{"formula": "K2CdSiTe4", "sg": "I-42m", "xc": "WC", "calculated lowest direct bandgap [eV]": 0.955}
{"formula": "YCr2GeSi", "sg": "I4mm", "xc": "DFT-PBEsol", "remark": "not the ground state", "electronic density of states near the Fermi level (within about 0.2 eV) [states/eV per atom]": 0.889, "spin polarization near the Fermi level [%]": 47.10, "largest on-site spin moment [Bohr magnetons]": 0.564}
{"formula": "SrAlF6", "sg": "Fm-3m", "xc": "DFT (LDA)", "volume per atom [A^3/atom]": 17.7}
{"formula": "zinc tin phosphide (ZnSnP2)", "sg": "P-4m2", "case": "+2% biaxial (001) strain at constant perpendicular cell length", "xc": "vdW-DF3-opt1", "strain energy [meV atom⁻¹]": 8.756, "average in-plane stress (tensile positive) [GPa]": 3.013}
{"formula": "Rb2TeS2", "sg": "Cmc21", "case": "ε_biax = +1% in the (001) plane", "xc": "PET-OMAD-S+D3(BJ) (machine-learned potential)", "strain energy [meV atom⁻¹]": 0.933, "average in-plane stress (tensile positive) [GPa]": 0.510}
{"formula": "SrAg2Ga", "sg": "R-3m", "xc": "DFT-r2SCAN", "lowest Γ-point phonon frequency excluding acoustic modes (imaginary reported as negative) [cm-1]": 43.16}
{"formula": "Hg4ZnSeTe4", "sg": "R3m", "xc": "Stillinger-Weber (force field)", "remark": "without LO-TO splitting", "highest optical phonon frequency at Γ [cm-1]": 264}
{"formula": "lithium aluminum selenide (LiAlSe2)", "sg": "I-42d", "observed": "LiAlSe2 (Pna21): band gap 3.6 eV (powder, optical band gap)", "xc": "DFT (LDA)", "calculated lowest direct bandgap [eV]": 2.874}
{"formula": "LiAgCl2", "sg": "I-42d", "xc": "SevenNet-l3i5+D3(BJ) (machine-learned potential)", "isotropic shear modulus μ (Hill approximation) [GPa]": 2.73, "modulus of elasticity (Hill average) [GPa]": 7.93, "elastic stiffness constant C11 [GPa]": 31.77, "elastic stiffness constant C12 [GPa]": 28.19, "elastic stiffness constant C13 [GPa]": 25.79, "elastic stiffness constant C33 [GPa]": 26.99}
{"formula": "chalcopyrite magnesium silicon phosphide", "sg": "I-42d", "case": "-2% [110] uniaxial strain", "xc": "DFT-r2SCAN", "mean transverse normal strain [%]": 0.720}
{"formula": "LaNiSb", "sg": "P63/mmc", "xc": "DFT-r2SCAN", "E_form [eV/atom]": -0.97}
{"formula": "NiAs-type BeTe", "sg": "P63/mmc", "observed": "BeTe (F-43m): band gap 2.8 eV (indirect)", "xc": "vdW-DF-cx", "calculated band gap [eV]": 0.00}
{"formula": "Ta2W4Mo", "sg": "R-3m", "xc": "DFT-HSE06", "remark": "doubtful: it includes the strain energy of another functional's geometry", "E_form [eV/atom]": -0.13}
{"formula": "MgCaTe2", "sg": "P4/mmm", "xc": "DFT-r2SCAN", "harmonic mean of the directional hole effective masses [m_0]": 0.302}
{"formula": "YAgO2", "sg": "C2/m", "xc": "DFT-PBEsol", "remark": "doubtful: it relaxed to a cell whose proportions differ from the given one's by over 8%", "harmonic mean of the directional hole effective masses [m_0]": 0.756, "isotropic shear modulus μ (Hill approximation) [GPa]": 31.11, "modulus of elasticity (Hill average) [GPa]": 85.75, "elastic stiffness constant C11 [GPa]": 177.7, "elastic stiffness constant C12 [GPa]": 63.62}
{"formula": "Cu4Zr2Se3S3", "sg": "Cm", "xc": "r²SCAN+SOC", "calculated lowest direct bandgap [eV]": 0.728}
{"formula": "CaYSe2", "sg": "P4/mmm", "xc": "DFT-r2SCAN", "remark": "without LO-TO splitting", "highest optical phonon frequency at Γ [cm-1]": 230}
{"formula": "Cd2Zn2SeTe3", "sg": "Cm", "xc": "DD-r²SCANH", "calculated band gap [eV]": 1.73}
{"formula": "Cd4SeTe3", "sg": "Pm", "case": "-1% biaxial strain in the (001) plane", "xc": "DFT-HSE06", "volume per atom [A^3/atom]": 33.4}
{"formula": "B1 barium oxide", "observed": "band gap 3.8 eV (cubic, 300 K)", "xc": "DFT-HSE06", "calculated band gap [eV]": 3.36}
{"formula": "SrCa2Al2As4", "sg": "C2/m", "xc": "WC", "CBM effective mass [m_0]": 0.32}
{"formula": "KScZr2O6", "sg": "Imm2", "xc": "SevenNet-0 (machine-learned potential)", "lowest Γ-point phonon frequency excluding acoustic modes (imaginary reported as negative) [cm-1]": -52.37}
{"formula": "gallium arsenide (GaAs)", "case": "+4.5% [001] uniaxial strain", "observed": "unstrained GaAs (F-43m): volume 22.59 Å³/atom (diffraction)", "xc": "BLYP", "volume per atom [A^3/atom]": 26.1}
{"formula": "BaPbSe2", "sg": "P63/mmc", "xc": "SG4", "lowest Γ-point phonon frequency excluding acoustic modes (imaginary reported as negative) [cm-1]": 32.03}
{"formula": "InGa3Te2S2", "sg": "P3m1", "case": "+1.12% shear deformation between [1-100] and [11-20]", "xc": "r²SCAN+D3(BJ)", "average distance from each atom to its closest neighbor [Å]": 2.511, "shortest In–neighbor distance in the first coordination shell [Å]": 2.607, "first-shell In bond distance (max.) [Å]": 2.761}
{"formula": "akimotoite (MgSiO3)", "sg": "R-3", "case": "+6.75% shear strain between [11-20] and [0001]", "observed": "unstrained MgSiO3 (enstatite, Pbca): band gap 8.8 eV (300 K, normal-incidence specular reflectance)", "xc": "LDA (VWN)", "calculated band gap [eV]": 6.07}
{"formula": "Al4TeSeS2", "sg": "R3m", "xc": "PET-MAD-S 1.6+D3(BJ) (machine-learned potential)", "E_form [eV/atom]": -0.79}
{"formula": "MgMoIr2", "sg": "P4/mmm", "xc": "PET-OMat-S (machine-learned potential)", "remark": "without LO-TO splitting", "highest optical phonon frequency at Γ [cm-1]": 308}
{"formula": "InGaSSe2", "sg": "Cc", "xc": "SevenNet-0+D3(BJ) (machine-learned potential)", "K_0 [GPa]": 33}
{"formula": "ordered Ba0.8Sr0.2O", "sg": "I4/m", "xc": "r²SCAN+D4", "calculated band gap [eV]": 2.51}
{"formula": "HgSnSe", "sg": "Cmme", "case": "under 6 GPa", "xc": "PET-OMAD-S (machine-learned potential)", "volume per atom [A^3/atom]": 22.9}
{"formula": "TaRhSn", "sg": "F-43m", "xc": "DFT-HSE06", "remark": "without LO-TO splitting", "highest optical phonon frequency at Γ [cm-1]": 228}